Compound, Symmetry, System, Theory, Result, measured
SnSi4C5, P3m1, +1% biaxial strain in the (11-20) plane, PBE, a-axis lattice constant 3.214 angstrom; c 13.27 angstrom; mass density 4.098 g cm⁻³; mean nearest-neighbour (NN) spacing 1.922 angstrom; shortest Sn nearest-neighbour distance 2.077 angstrom; largest Sn–ligand distance in the first coordination shell 2.238 angstrom, -
Ga5AlN2P4, "Cm, monoclinic", uniaxial strain ∥ [010]: -3%, PBEsol, a-axis lattice constant 13.62 angstrom; unit-cell parameter b 3.511 angstrom; c 8.626 angstrom; mass density 4.408 g cm⁻³; mean nearest-neighbour (NN) spacing 2.120 angstrom; shortest N nearest-neighbour distance 1.972 angstrom, -
MgMn6Sn6, P6/mmm, -0.5% biaxial strain in the (0001) plane, PBEsol, a-axis lattice constant 5.336 angstrom; c 8.815 angstrom; mass density 8.146 g cm⁻³; mean nearest-neighbour (NN) spacing 2.700 angstrom; shortest Mn nearest-neighbour distance 2.668 angstrom; largest Mn–ligand distance in the first coordination shell 2.745 angstrom, "unstrained MgMn6Sn6 (P6/mmm): a = 5.52, c = 9.043 Å (powder XRD)"
CdSn3S2Se2, "R-3m, rhombohedral", (0001) plane strained biaxially by -0.5%, LDA, a-axis lattice constant 4.027 angstrom; c 39.55 angstrom; mass density 6.195 g cm⁻³; mean nearest-neighbour (NN) spacing 2.827 angstrom; shortest Sn nearest-neighbour distance 2.845 angstrom; largest Sn–ligand distance in the first coordination shell 2.922 angstrom, -
SnPtS3Se, "P3m1, trigonal", -, PBE+D3(BJ), a-axis lattice constant 3.646 angstrom; c 11.01 angstrom; mass density 6.406 g cm⁻³; mean nearest-neighbour (NN) spacing 2.511 angstrom; shortest Pt nearest-neighbour distance 2.410 angstrom; largest Pt–ligand distance in the first coordination shell 2.416 angstrom, -
Pb5STe4, "I4/mmm, tetragonal", (001) plane strained biaxially by +1%, PBEsol, a-axis lattice constant 4.540 angstrom; c 31.62 angstrom; mass density 8.042 g cm⁻³; mean nearest-neighbour (NN) spacing 3.104 angstrom; shortest Te nearest-neighbour distance 3.152 angstrom; largest Te–ligand distance in the first coordination shell 3.302 angstrom, -
intermetallic Pt2Ni2Ga3Al3, "Pm, monoclinic", (001) plane strained biaxially by +3%, PBE, a-axis lattice constant 5.253 angstrom; unit-cell parameter b 4.290 angstrom; c 7.055 angstrom; mass density 8.331 g cm⁻³; mean nearest-neighbour (NN) spacing 2.499 angstrom; shortest Ni nearest-neighbour distance 2.417 angstrom, -
LuScTaNbO8, P2, +4.5% biaxial strain in the (010) plane, PBEsol, a-axis lattice constant 5.132 angstrom; unit-cell parameter b 5.454 angstrom; c 5.378 angstrom; mass density 6.866 g cm⁻³; mean nearest-neighbour (NN) spacing 1.990 angstrom; shortest Lu nearest-neighbour distance 2.199 angstrom, -
SnGe2Te3, "Cm, monoclinic", (100) plane strained biaxially by -2%, PBE, a-axis lattice constant 19.15 angstrom; unit-cell parameter b 4.231 angstrom; c 4.422 angstrom; mass density 6.118 g cm⁻³; mean nearest-neighbour (NN) spacing 2.877 angstrom; shortest Te nearest-neighbour distance 2.825 angstrom, -
Nb2Ta3Ru3, R-3m, -, PBE, a-axis lattice constant 6.017 angstrom; c 12.88 angstrom; mass density 12.73 g cm⁻³; mean nearest-neighbour (NN) spacing 2.761 angstrom; shortest Ta nearest-neighbour distance 2.761 angstrom; largest Ta–ligand distance in the first coordination shell 3.009 angstrom, -
Hf3P2S3, P-62m, -0.5% biaxial strain in the (0001) plane, PBE, a-axis lattice constant 7.077 angstrom; c 3.575 angstrom; mass density 7.427 g cm⁻³; mean nearest-neighbour (NN) spacing 2.562 angstrom; shortest Hf nearest-neighbour distance 2.481 angstrom; largest Hf–ligand distance in the first coordination shell 2.803 angstrom, -
hexagonal-diamond germanium, "P63/mmc, hexagonal", (0001) plane strained biaxially by +2.4%, PBEsol, a-axis lattice constant 4.102 angstrom; c 6.559 angstrom; mass density 5.046 g cm⁻³; mean nearest-neighbour (NN) spacing 2.483 angstrom; shortest Ge nearest-neighbour distance 2.483 angstrom; largest Ge–ligand distance in the first coordination shell 2.499 angstrom, "Ge (P63/mmc): a = 3.986, c = 6.577 Å (nanostructure, synchrotron X-ray diffraction); unstrained Ge (Fd-3m): density 5.323 g/cm³ (at STP)"